Computed values

compound, symmetry, case, measured, method, remark, result
C40 TaSi2(0001), -, 11.0 Å thick, -, SevenNet-l3i5 (machine-learned potential), -, surface energy per unit area 1.72 J m⁻²
LiMg2Sn(010), Cm, 8.3 Å thick, -, DFT (PBEsol), doubtful: it includes the strain energy of another functional's geometry, surface energy per unit area 0.63 J m⁻²
Ge3As4, P31c, "v_Ge (q = 0) defect (site 2 of 2), 28-atom simulation cell", -, DFT (PBEsol), -, mean outward NN displacement Δr around the defect -0.622 angstrom; maximum change in position of a host atom 2.235 angstrom
TiO2(001), Pnma, 13.5 Å thick, "TiO2 (P42/mnm): ionisation energy 7.36 eV (single crystal, (001) face, photoelectron spectroscopy)", DFT (PBEsol), -, ionization potential 6.65 eV
PbZnSe2, R3m, "sheet, 2 layers", -, PBE+D3(BJ), -, ionization potential 5.65 eV
BaSrBiCl, P4/mmm, "v_Bi (q = 0) defect, 32-atom simulation cell", -, DFT (PBEsol), -, mean outward NN displacement Δr around the defect -0.006 angstrom; maximum change in position of a host atom 0.048 angstrom
Ti2Mo2CN, Imm2, -, -, SevenNet-0 (machine-learned potential), -, min. optical phonon freq. at Γ (imag. as negative) 131.2 cm⁻¹
LaYO3(11-20), P-3m1, 7.5 Å thick, -, PBE+rVV10L, doubtful: it includes the strain energy of another functional's geometry, surface energy per unit area 1.20 J m⁻²